Simulation summary

Co5Ni4 (I4/mmm) by PBEsol => electronic mean free path λ at room temperature weighted by contribution to the current 69 nm, transport spin polarization P (majority minus minority) 95 %
SmBi2O4Cl (P4/mmm), negative charge carriers (e⁻) by HSE06 => maximum S²σ/τ at room temperature 2.4 ×10¹⁰ W/(m K² s), maximum S²σ/τ at 600 K 6.7 ×10¹⁰ W/(m K² s), maximum S²σ/τ at 900 K 12 ×10¹⁰ W/(m K² s)
BaLaCuTe2Se (Cmcm), hole transport by HSE06 + SOC => maximum S²σ/τ at room temperature 6.5 ×10¹⁰ W/(m K² s), maximum S²σ/τ at 600 K 17 ×10¹⁰ W/(m K² s), maximum S²σ/τ at 900 K 26 ×10¹⁰ W/(m K² s)
Zr3O (R-3c), at 600 kelvin by r²SCAN (remark: metallic, and in good metals electrons carry most of the heat; by r2SCAN, their part is 13 W/(m K) at 300 K; the lattice part leaves out scattering by electrons, so may be too high) => lattice thermal conductivity along the a axis 7.7 W/m·K, lattice thermal conductivity along the b axis 7.7 W/m·K, lattice part of the thermal conductivity along c 9.3 W/m·K
γ-eucryptite (LiAlSiO4) (Pc) by r²SCAN => RI for light linearly polarised in the direction θ = 76° (from z), φ = 180° (from x) 1.563, RI for light linearly polarised in the direction θ = 14° (from z), φ = 0° (from x) 1.569, index of refraction for b-polarized light 1.573 [measured: LiAlSiO4 (R-3): refractive index 1.572 (at 589 nm, in the basal plane)]
CaLa2HfO6 (R3) by r²SCAN (remark: signs depend on the cell's orientation) => electrooptic constant r13 -3.95 pm/V, electrooptic constant r11 -1.37 pm/V, electrooptic constant r22 -1.21 pm/V, electrooptic constant r33 0.52 pm/V, electrooptic constant r51 -0.43 pm/V, electrooptic constant r41 0.10 pm/V
RbAuTe (Pmma), hole transport by r2SCAN + SOC (remark: The undoped crystal's own electrons and holes change the coefficient by 10 μV/K or more up to 10¹⁸ per cm³ at 900 K, and the second set's often at heavier doping and lower temperature too. Those values hang on the gap, and on giving electrons and holes the same relaxation time. r2SCAN usually makes a gap too narrow. HSE06 gives these bands a gap of 1.40 eV) => Seebeck coefficient (1e+18 cm⁻³ doping, 300 K) 539 μV K⁻¹, Seebeck coefficient (1e+19 cm⁻³ doping, 300 K) 343 μV K⁻¹, Seebeck coefficient (1e+20 cm⁻³ doping, 300 K) 164 μV K⁻¹, Seebeck coefficient (1e+21 cm⁻³ doping, 300 K) 28 μV K⁻¹
LaAsP4 (P21/m), at 600 kelvin by r²SCAN => median group speed of heat-carrying modes in the direction of best heat conduction 1.9 km s⁻¹, κ-weighted median phonon lifetime for transport along the most conductive direction 6.5 ps
Mg2Cd3TeS4 (I-4m2) by r2SCAN+rVV10 and r2SCAN => max. longitudinal piezo coefficient e 0.29 C/m2, maximum d33 over all directions 6.2 pC/N, maximum piezoelectric strain constant in shear 13.3 pC/N, absolute value of the hydrostatic piezoelectric modulus dh 0.0 pC/N, largest longitudinal piezoelectric voltage constant 81.8 mV m/N, highest electromechanical coupling constant K² (thickness mode) 1.3 %
Ca(ClO2)2 (Ccce) by r2SCAN+rVV10 => one-dimensional rms displacement of Ca atoms at 0 K 0.050 Å, one-dimensional rms displacement of Cl atoms at 0 K 0.052 Å, one-dimensional rms displacement of O atoms at 0 K 0.066 Å
2H-MoS2 (P63/mmc) by r²SCAN => dimensionless Fröhlich hole–LO-phonon coupling strength 0.0094, Fröhlich coupling constant αe 0.0088
BaGdAuSe3 (Cmcm) by r2SCAN+rVV10 and PBEsol => electronic part of the relative permittivity (εel) 8.75, real part of the refractive index 2.96, birefringence 0.240, below-gap reflectance 0.245, αel 27.5 Å³ per formula unit, largest ωLO among the polar modes 186 1/cm
K2SrCr2O8 (R-3m), negative charge carriers (e⁻) by HSE06 + SOC => Seebeck coefficient (1e+18 cm⁻³ doping, 900 K) -827 μV K⁻¹, Seebeck coefficient (1e+19 cm⁻³ doping, 900 K) -629 μV K⁻¹, Seebeck coefficient (1e+20 cm⁻³ doping, 900 K) -430 μV K⁻¹, Seebeck coefficient (1e+21 cm⁻³ doping, 900 K) -232 μV K⁻¹
VP2S6 (P1), at 600 K by r2SCAN+rVV10 => median group speed of heat-carrying modes in the direction of best heat conduction 2.7 km s⁻¹, κ-weighted median phonon lifetime for transport along the most conductive direction 7.0 ps
beta-ZnC2O4 by r²SCAN => wavenumber of the most intense infrared band 1619 1/cm, integrated molar absorption coefficient of the strongest IR band 2378 km/mol, summed IR intensity ΣI_IR 3877 km/mol, largest ωLO among the polar modes 1761 1/cm
Ba2NdSbO6 (R-3) by r²SCAN => shortest Sb–O bond length 2.00 Å, shortest Nd–O bond length 2.33 Å, shortest Ba–O bond length 2.80 Å
Pd6Sn2As (P-62m) by r²SCAN => phonon energy at 50% accumulation of the 77 K electrical resistivity 7.0 meV
SrCaZnP2 (Cmc21), at 300 kelvin by r²SCAN => median phonon mean free path for heat conduction 19 nm, median vg of heat-carrying phonons 2.3 km s⁻¹, κ-weighted median phonon relaxation time 7.9 ps
SrY2O4 (Pnma), at 600 K by r²SCAN => phonon frequency below which 50% of the heat is carried 70 1/cm, phonon frequency below which 90% of the heat is carried 217 1/cm
InAsS4 (I-4), negative charge carriers (e⁻) by r2SCAN + SOC => Seebeck coefficient (1e+18 cm⁻³ doping, 600 K) -566 μV K⁻¹, Seebeck coefficient (1e+19 cm⁻³ doping, 600 K) -369 μV K⁻¹, Seebeck coefficient (1e+20 cm⁻³ doping, 600 K) -184 μV K⁻¹, Seebeck coefficient (1e+21 cm⁻³ doping, 600 K) -69 μV K⁻¹
GeSiTe3 (P-31m), at 300 kelvin by r2SCAN+rVV10 => size of cubic forces relative to harmonic forces in per cent for classical thermal motion 20, percentage contribution of four-phonon processes to the scattering of heat-carrying phonons 7, percentage contribution of tunneling to thermal conductivity 5
LaNiO2 (P4/mmm) by r2SCAN+U => average phonon frequency of the La atoms 116 1/cm, average phonon frequency of the Ni atoms 203 1/cm, average phonon frequency of the O atoms 343 1/cm
orthorhombic YFeO3 (Pnma), at 600 K by r2SCAN+U => 50% quantile of the κL-weighted phonon frequency distribution for a 100 nm grain size 80 1/cm, 90% quantile of the κL-weighted phonon frequency distribution for a 100 nm grain size 343 1/cm
MgNb4O10 (P1) by r²SCAN => largest ωLO among the polar modes 875 1/cm
CsLuS2 (P63/mmc) by r2SCAN+rVV10 => one-dimensional rms displacement of Cs atoms at 298 K 0.116 Å, one-dimensional rms displacement of Lu atoms at 298 K 0.084 Å, one-dimensional rms displacement of S atoms at 298 K 0.089 Å
MgIn2Te2Se2 (C2) by r2SCAN and r2SCAN+rVV10 => largest ωLO among the polar modes 287 1/cm
Sr2BiSbS5 (Cmc21) by r2SCAN+rVV10 => polar double-well depth (upper bound) 36.6 meV atom⁻¹, energy of the nonpolar reference structure relative to the polar phase 36.6 meV atom⁻¹
SnTe2 (P-3m1) by r2SCAN+rVV10 => shortest Sn–Te bond length 2.96 Å
AuBr (P42/ncm), hole transport by HSE06 + SOC => Seebeck coefficient (1e+18 cm⁻³ doping, 600 K) 694 μV K⁻¹, Seebeck coefficient (1e+19 cm⁻³ doping, 600 K) 496 μV K⁻¹, Seebeck coefficient (1e+20 cm⁻³ doping, 600 K) 298 μV K⁻¹, Seebeck coefficient (1e+21 cm⁻³ doping, 600 K) 111 μV K⁻¹
YRh3B2 (P6/mmm) by r²SCAN => max. phonon frequency 673 1/cm, arithmetic mean of the phonon frequencies 247 1/cm, first-moment Debye temperature 474 K, width of the widest forbidden frequency range between phonon bands 0 1/cm, vibrational zero-point energy 45.9 meV atom⁻¹, constant-volume specific heat capacity at 298 K 0.309 kJ/(kg K)
MgSnTeO6 (P-31c), at 300 kelvin by r²SCAN => lattice thermal conductivity along the a axis 20 W/m·K, lattice thermal conductivity along the b axis 20 W/m·K, lattice part of the thermal conductivity along c 25 W/m·K
SrInTaO5 (C2/c), negative charge carriers (e⁻) by HSE06 + SOC => Seebeck coefficient (1e+18 cm⁻³ doping, 900 K) -544 μV K⁻¹, Seebeck coefficient (1e+19 cm⁻³ doping, 900 K) -348 μV K⁻¹, Seebeck coefficient (1e+20 cm⁻³ doping, 900 K) -165 μV K⁻¹